Calculated properties

With AM05, we obtain for Cd2SSe in R3m a volume of 27.1 Å^3/atom.

Calculations on a vanadium atom occupying a Zr lattice site in ZrMoS4 in P-6m2 (1 in 4) with SevenNet-0 (machine-learned potential) (remark: doubtful: it includes the strain energy of another functional's geometry) yield a substitutional energy of 1.29 eV.

Calculations on Mg2NiZnSn2 in R3m with PET-OMat-S (machine-learned potential) yield a formation energy per atom of -0.21 eV atom⁻¹.

Calculations on a sheet of GaTaTe4 in P2/m (1 layer) with r²SCAN (remark: doubtful: it includes the strain energy of another functional's geometry) yield a formation energy per atom of -0.21 eV atom⁻¹.

Calculations on a (0001)-oriented surface of 4H-Ge in P6_3/mmc (20.0 Å film, hydrogen-capped) with GGA-PBE yield a film thickness t between the outermost non-hydrogen atom centers of 17.34 angstrom and a smallest separation between two non-hydrogen atoms of 2.477 angstrom.

Calculations on Sn2PtSSe5 in Cm with PBE+D3(BJ) yield a bulk elastic modulus of 36 GPa.

Calculations on a (10-10)-oriented surface of α-NaS in P-62m (4.4 Å film) with HSE yield a calculated bandgap of 2.29 eV.

With r²SCAN, we obtain for the point defect Sn_Ga (site 2 of 2) in In3Ga2AlN6 in P3m1 (1 in 6) a unit cell dimension a of 3.360 angstrom, a c-axis lattice parameter of 16.59 angstrom, an avg. dopant–NN distance (4 neighbors) of 2.103 angstrom and a relative change in volume per atom of 1.842 %.

With r²SCAN, we obtain for a (010)-oriented surface of LiBO2 in P2_1/c (8.7 Å film) a surface formation energy of 0.71 J/m^2.

With GGA-PBE, we obtain for C substituting for N (next to 1 Al and 3 Ga) in Ga3AlN3P in P3m1 (1 in 12) (remark: doubtful) a DOS within ~0.4 eV of E_F of 0.046 states/eV per atom.

Calculations on ordered GaSb0.5P0.5 in P-4m2 with GGA-PBEsol yield a volume of 24.1 Å^3/atom.

Calculations on the (10-10) surface of wurtzite CdTe in P63mc (7.9 Å film) with PBE0@PBE yield a calculated minimum direct band gap of 2.772 eV. Experimentally, CdTe (P63mc) has a band gap of 1.47 eV (film, UV-Vis absorption).